1. BaRh2Sn (R-3m), under uniaxial strain of -0.75% in the [0001] direction: GGA-PBEsol lowest ω_opt(Γ) (< 0 if imaginary) 57.21 cm^-1
2. CdHgZn5Te7 (R3m): MACE-MPA-0+D3(BJ) (machine-learned potential) arithmetic mean of the Voigt and Reuss shear moduli 16.69 GPa, polycrystalline Young's modulus (Hill) 44.91 GPa, C11 75.62 GPa, C12 36.54 GPa, C13 31.12 GPa, C33 86.08 GPa
3. VP2 (vanadium diphosphide) (C2/m), under uniaxial strain of +0.8% in the [001] direction: r²SCAN V/N 13.7 Å^3/atom
4. Sc2S (P-3m1), at the lattice parameters of Sc2Se: r²SCAN phonon contribution to the basal-plane electrical resistivity at 300 K 70.51 micro-ohm cm, phonon-limited electrical resistivity ρ_c at 300 K 59.45 micro-ohm cm, electron-phonon coupling strength λ 0.523, 300 K electron mean free path 2.513 nm
5. In2SbBi (P-4m2): LDA V/N 35.2 Å^3/atom
6. RhIn2 (Cmc21), -1.5% uniaxial strain along [001]: MACE-MPA-0 (machine-learned potential) V/N 22.8 Å^3/atom
7. TiTaW6 (Amm2): GGA-PBEsol lowest ω_opt(Γ) (< 0 if imaginary) 143.5 cm^-1, electron-phonon coupling strength λ 0.218, 300 K electron mean free path 18.42 nm
8. Ba2CaWO6 (barium calcium tungstate) (C2/m), under uniaxial strain of -1% in the [001] direction: LDA theoretical energy band gap 2.83 eV; vs experimental value: unstrained Ba2CaWO6 (I4/m): optical gap 3.6 eV (at room temperature, from the onset of optical absorption)
9. LaAuZnP2 (P3m1), at the lattice parameters of LaAuZnAs2: HSE lowest ω_opt(Γ) (< 0 if imaginary) 54.30 cm^-1
10. LaIrAl3 (I4mm), at the lattice parameters of LaIrGa3: LDA density of electronic states g(E) within roughly 0.2 eV on either side of the Fermi level 0.623 states/eV per atom
11. ordered AlP0.5As0.5 (Pmc21): PET-OMAD-S (machine-learned potential) formation energy -0.49 eV atom⁻¹
12. Ga2Al2P3Sb (R3m): r²SCAN (remark: doubtful: the gap is so narrow that the bands may be inverted) hole effective mass (harmonic mean over directions) 0.261 mₑ
13. CaZn2GaSi (I4mm): PBEsol+D3(BJ)+U theoretical energy band gap 0.00 eV
14. Cu2ZnGeS3Te (Cm): N12 bulk elastic modulus 71 GPa
15. Sr2NiCuSb2 (P-6m2), (0001) biaxial strain, ε = -1.2%: r²SCAN (remark: without LO-TO splitting) ω_max(Γ) 224 cm^-1
16. YAuS2 (R-3m): GGA-PBEsol density 5.594 g/cc, mean nearest-neighbour distance 2.382 Å, length of lattice vector a 4.056 Å, c 21.87 Å, average distance from the S site to the atoms in its nearest-neighbour shell 2.270 Å
17. K2Y2SeS3 (Cm): GGA-PBEsol (remark: doubtful: it relaxed to a cell whose proportions differ from the given one's by over 8%) V/N 26.2 Å^3/atom
18. YAgSeS (P3m1): r2SCAN+SOC V/N 24.8 Å^3/atom
19. TaZr3 (Pmm2): GGA-PBEsol density 9.012 g/cc, mean nearest-neighbour distance 2.953 Å, length of lattice vector a 2.983 Å, lattice parameter b 5.074 Å, c 5.535 Å, Ta-site bond length averaged over the 12 nearest neighbours 3.093 Å
20. ordered Si2.5Ge0.5C2 (I-4): GGA-PBEsol (remark: doubtful) hole effective mass (harmonic mean over directions) 0.691 mₑ
21. ordered Sn0.5Ge0.5 (P-6m2), under uniaxial strain of +0.75% in the [0001] direction: r2SCAN+SOC density of electronic states g(E) within roughly 0.2 eV on either side of the Fermi level 0.028 states/eV per atom, E_strain 0.589 meV per atom, uniaxial stress (+ tensile, − compressive) 0.875 GPa
22. Ca2ZrTiN4 (P2/m), at 4 GPa: HSE V/N 12.1 Å^3/atom
23. ordered Sn0.25Si0.25Ge0.5 (P-4m2), (001) biaxial strain, ε = -0.75%: GFN1-xTB (tight binding) E_strain 0.727 meV per atom, average in-plane stress (tensile positive) -0.584 GPa
24. AuSCl (P-1): optB86b-vdW V/N 23.7 Å^3/atom
25. In7P2As3Sb2 (R3m), under uniaxial strain of -0.75% in the [1-100] direction: LDA theoretical energy band gap 0.00 eV
26. In3PAsSb (P3m1): r²SCAN formation energy -0.29 eV atom⁻¹
27. Al3B2P3As2 (R3m), +1.5% biaxial strain in the (0001) plane: GGA-PBEsol E_strain 4.696 meV per atom, average in-plane stress (tensile positive) 2.780 GPa
28. WPt2Cu (P4/mmm): r²SCAN theoretical energy band gap 0.00 eV
29. BaLa2Ag3 (P4/mmm): r2SCAN+SOC V/N 29.6 Å^3/atom
30. SnPb3STeSe2 (Pmm2), [100] axis strained by +2%, remaining dimensions unchanged: PET-OMat-S (machine-learned potential) lowest ω_opt(Γ) (< 0 if imaginary) -44.86 cm^-1
31. NaBiSe2 (R-3m): HSE V/N 26.9 Å^3/atom
32. Au3Li (Fmmm): r²SCAN length of lattice vector a 5.613 Å, lattice parameter b 5.610 Å, density 15.12 g/cc, mean nearest-neighbour distance 2.805 Å, average nearest-neighbor distance around Li (CN = 12) 2.854 Å